Formula; Symmetry; Case; Functional; Remark; Result; experimental value
Hf4Te3Se; #5; -; PET-OMat-S (machine-learned potential); -; volume per atom 22.6 Å³ per atom; -
BaCdLa2O5; #71; -; MACE-MPA-0 (machine-learned potential); -; formation energy from the elements -2.77 eV per atom; -
L12 TiPd3; #221; -; HISS; -; computed VBM–CBM gap 0.00 eV; -
RbFeSe2; #15; -; optB86b-vdW+U; -; largest atomic spin magnetic moment 3.640 Bohr magnetons; ordered moment = 2.66 μB (powder, for Fe, neutron diffraction)
CaYAuAg; F-43m; -; DFT-r2SCAN; -; volume per atom 23.4 Å³ per atom; -
Cs2Rb2AuI3; #65; -; optB88-vdW; doubtful: it includes the strain energy of another functional's geometry; formation energy from the elements -1.48 eV per atom; -
NaLiCdO2; #12; +2.25% biaxial strain in the (001) plane, other dimensions held; DFT-r2SCAN; doubtful: two programs disagree under PBEsol; strain energy per atom 6.999 meV atom⁻¹; -
Ti2TaC3; #164; -; DFT-PBEsol; -; volume per atom 10.3 Å³ per atom; -
MgCdPt2In2; #115; -1% biaxial strain in the (001) plane; DFT-PBEsol; -; "N(E) within ~0.2 eV of EF 0.407 states/eV per atom; average in-plane normal stress (+ tensile, − compressive) -1.120 GPa"; -
Ti2MoRu; #123; -; DFT-HSE06; -; "single-crystal elastic constant C13 131.5 GPa; single-crystal elastic constant C33 360.8 GPa; single-crystal elastic constant C44 78.05 GPa; Poisson's ratio (Voigt–Reuss–Hill average) 0.325; polycrystalline longitudinal sound velocity 6.337 km s⁻¹; polycrystalline transverse sound velocity 3.226 km s⁻¹"; -
ScAlSb2S6; #160; -; rVV10; doubtful; effective mass of electrons 0.30 mₑ; -
Hf2C; #166; -; AM05; -; "N(E) within ~0.2 eV of EF 0.532 states/eV per atom; Fermi velocity averaged over the Fermi surface 4.021 10⁵ m/s"; -
Pb2Cd2SSe3; Pm; -; DFT-PBEsol; -; volume per atom 24.5 Å³ per atom; -
VO; #166; -; DFT-r2SCAN; -; "unit cell dimension a 2.648 Å; unit-cell edge length c 8.657 Å; ρ 6.344 g/cm^3; ⟨dNN⟩ 2.102 Å"; VO (rock-salt, Fm-3m): density = 5.758 g/cm³ (287 K)
Al2RuGa3; #166; -; DFT-PBEsol; -; lowest zone-centre optic mode frequency (negative when imaginary) -89.48 cm⁻¹; -
Nb4ZnGeC2; P-6m2; -; DFT-r2SCAN; -; "ρ 7.659 g/cm^3; ⟨dNN⟩ 2.336 Å; unit cell dimension a 3.204 Å; unit-cell edge length c 13.02 Å; ⟨dNN⟩ (Zn site, 12-fold coordination) 3.027 Å"; -